When triclinic magnesium aluminum oxide Mg₅Al₆O₁₄ [P-1, triclinic] (temperature: 300) is calculated with DFT (r2SCAN), the lattice thermal conductivity in its best direction at 300 K by the Boltzmann equation in r2SCAN is 12.88 W/(m K), the mean lattice thermal conductivity with one isotope of each element at 300 K by the Boltzmann equation in r2SCAN is 11.82 W/(m K), the share of the heat-carrying phonons' scattering that is by four-phonon collisions at 300 K by the Boltzmann equation in r2SCAN is 3.9 %, the free path beyond which half of the heat is carried at 300 K by the Boltzmann equation in r2SCAN is 56.2 nm, the lattice thermal conductivity along a at 300 K by the Boltzmann equation in r2SCAN is 11.22 W/(m K) and the lattice thermal conductivity along b at 300 K by the Boltzmann equation in r2SCAN is 12.83 W/(m K). When orthorhombic intermetallic Li₄ZnGa₂(130) [Cmcm, orthorhombic] is calculated with DFT (r2SCAN), the work function is 2.9 eV. When orthorhombic rhodium germanide Rh₅Ge₃ [Pbam, orthorhombic] is calculated with DFT (r2SCAN), the energy of formation is -0.5 eV per atom. We ran DFT (r2SCAN) on hexagonal zirconium tantalum germanide Zr₃Ta₂Ge₃(10-11) [P6₃/mcm, hexagonal] and found that its work function is 3.6 eV. When tetragonal intermetallic Pd₂CuBe₃ [P4/mmm, tetragonal] is calculated with DFT (r2SCAN), the volume is 11 Å³ per atom. When quadruple perovskite calcium copper titanate is calculated with r2SCAN+U, the net moment is 0.0 μB per atom. When Ca2Ti3O8 [C2/m] is calculated with hybrid DFT (HSE06), the energy of formation is -3.3 eV per atom. We ran rev-vdW-DF2 on monoclinic tantalum telluride Ta₂Te₃ [C2/m, monoclinic] and found that its volume is 26 Å³ per atom. Experiment gives it a volume of 25.83 Å³/atom (diffraction). We ran DFT (r2SCAN) on hexagonal intermetallic ZnAl₅ [P6₃/mmc, hexagonal] and found that its volume is 16 Å³ per atom. When tetragonal cesium sodium iron arsenide CsNaFe₄As₄ [P4/mmm, tetragonal] is calculated with DFT (r2SCAN), the net moment is 0.0 μB per atom. When tetragonal lithium beryllium aluminum sulfide LiBe₂AlS₄ [I-4, tetragonal] (temperature: 300) is calculated with Boltzmann equation in PET-MAD, on a structure that the potential relaxed and DFT didn't, the share of the lattice thermal conductivity that is tunnelling between modes at 300 K by the Boltzmann equation in a learned potential is 0.25 %, the share of the heat-carrying phonons' scattering that is by four-phonon collisions at 300 K by the Boltzmann equation in a learned potential is 6.0 %, the free path beyond which half of the heat is carried at 300 K by the Boltzmann equation in a learned potential is 131.4 nm, the lattice thermal conductivity along a at 300 K by the Boltzmann equation in a learned potential is 39.73 W/(m K), the lattice thermal conductivity along b at 300 K by the Boltzmann equation in a learned potential is 39.73 W/(m K) and the lattice thermal conductivity along c at 300 K by the Boltzmann equation in a learned potential is 33.59 W/(m K). When orthorhombic zinc chromium nitride Zn₃CrN₄ [Pmn2₁, orthorhombic] is calculated with G0W0 with spin-orbit coupling, the theoretical band gap is 2.0 eV. When orthorhombic Ge₃TeSe₂ [Pnma, orthorhombic] is calculated with r2SCAN+rVV10 with the gap of HSE06, with independent particles, the film's extinction coefficient k at 365 nm is 2.35 and the film's refractive index n at 365 nm is 3.82. When cubic platinum gallium silicide Pt₃Ga₃Si₄ [Im-3m, cubic] is calculated with DFT (r2SCAN), the volume is 16 Å³ per atom. When tetragonal dysprosium copper zinc silicide DyCuZnSi₂ [I-4m2, tetragonal] is calculated with DFT (r2SCAN) (remark: 4f moments left out), the net moment is 0.0 μB per atom. We ran r2SCAN+D4 on CuGa(CN)4 [P-43m] and found that its shear modulus is 4 GPa and its Young's modulus is 12 GPa.